Q: What does r2SCAN+rVV10 give for Ca3TeSe2 in Immm?
A: The magnetic moment is 0.00 Bohr magnetons per atom.

Task: estimate the DFT-r2SCAN result for K16Hg5Te8 in P4/mmm.
Answer: mean atomic volume 38.9 Å³/atom

Experiment gives AgAlO2 (Pna21) a volume of 12.73 Å³/atom (diffraction).
Q: What does DFT-HSE06 give for AgAlO2 in Pna21?
A: The mean atomic volume is 12.8 Å³/atom.

Task: estimate the DFT-r2SCAN result for the Ni4IrCu9Ga2(041) surface in Cmmm (remark: on (041), C next to Ir, H to Cu and Ir).
Answer: r2SCAN dissociative adsorption energy of CH4 (adjacent fragments) -0.22 eV

Task: estimate the DFT-r2SCAN result for V5B6 in Cmmm.
Answer: shear modulus G 253 GPa and E-modulus 589 GPa

Task: estimate the DFT-r2SCAN result for NaWN2 in P63/mmc.
Answer: theoretical electronic band gap 0.00 eV

Task: estimate the DFT-r2SCAN result for the La12AuTa3O28(001) surface in P2/m (remark: may be polar).
Answer: surface energy 1.20 J m⁻²

Task: estimate the DFT-r2SCAN result for Li2MgPd2 in P-3m1.
Answer: theoretical electronic band gap 0.00 eV

Q: What does DFT-r2SCAN give for BaCaMgWO6 in P1?
A: The mean atomic volume is 12.5 Å³/atom.

Experiment gives YB4 (phase not stated) a work function of 3.45 eV (1890 K, effective work function, approximate, thermionic emission).
Task: estimate the DFT-r2SCAN result for the (221) surface of YB4 in P4/mbm.
Answer: WF 3.99 eV

Q: What does the study of a defect (r2SCAN, against HSE06's band edges, with one trapped carrier's self-interaction removed) give for interstitial Cu in Sc2MoO6 in P42/mnm?
A: The defect formation energy for a midgap Fermi level, minimized over the allowed atomic chemical potentials is 0.03 eV and the E_f(Cu_i) at E_F = E_VBM + E_g/2 with μ_Cu at its elemental value is 0.03 eV.

Task: estimate the DFT-r2SCAN result for MgMn4N5 in P1 (remark: the magnetic order is undecided).
Answer: maximum local magnetic moment 3.13 μB, μ_0M 0.52 T, abs(P(E_F)) 100 % and energy of the lowest non-ferromagnetic order relative to the ferromagnetic state -134 meV per magnetic atom